DFT results

Compound  Space group  Case  Method  Remark  Result  expt.
Mg3 S3 Se1 Zn1  No. 160  lattice parameters set to CdMg3S3Se values  DFT (r2SCAN)  -  theoretical smallest direct gap 2.580 eV  -
Na2AgI3  Immm  -  HISS+SOC  -  theoretical smallest direct gap 4.029 eV  -
Cl4 K1 Rb2 Tl1  No. 10  -  RS-DDH  -  theoretical smallest direct gap 6.677 eV  -
As4 Be1 Ge1 Si1 Zn1  No. 82  -  hybrid DFT (HSE06)  -  theoretical smallest direct gap 1.815 eV; hole mass (harmonic mean over directions) 0.196 m_e; shear modulus (Hill average) 52.36 GPa; Young's modulus (Hill average) 127.9 GPa; elastic constant C11 126.3 GPa; elastic constant C12 50.91 GPa  -
ordered Ga0.8Al0.2N  No. 119  -  hybrid DFT (HSE06)  -  theoretical smallest direct gap 3.408 eV  Ga0.8Al0.2N (alloy, P63mc): band gap 3.81 eV (film, photoluminescence peak)
BeZn2Te3  Imm2  -  TASK  -  theoretical smallest direct gap 3.228 eV  -
Rb2AgInCl6 double perovskite  Fm-3m  -  hybrid DFT (HSE06)  -  theoretical smallest direct gap 2.369 eV  -
C4 Cd1 Hg1 N4 S4  No. 82  ε_[100] = -1.5%, uniaxial  SCAN0  -  theoretical smallest direct gap 4.631 eV  unstrained C4 Cd1 Hg1 N4 S4 (I-4): band gap 3.27 eV
HgBe3S2Se2  Pmm2  -1.6% biaxial strain in the (001) plane  hybrid DFT (HSE06)  -  theoretical smallest direct gap 2.361 eV  -
Pt1 Se6 Sn1 Ti1  No. 156  +3.6% equibiaxial strain in (0001), other strain components zero  HSE06+D3(BJ)  doubtful: the gap is so narrow that the bands may be crossed or inverted  theoretical smallest direct gap 0.236 eV  -
Mg1 O3 Ti1  No. 63  -  hybrid DFT (HSE06)  -  theoretical smallest direct gap 3.823 eV  Mg1 O3 Ti1 (geikielite, R-3): band gap 3.7 eV
B1 Bi1 S4 Sr1  No. 12  (100) in-plane biaxial strain of +1.2%  hybrid DFT (HSE06)  -  theoretical smallest direct gap 2.732 eV  -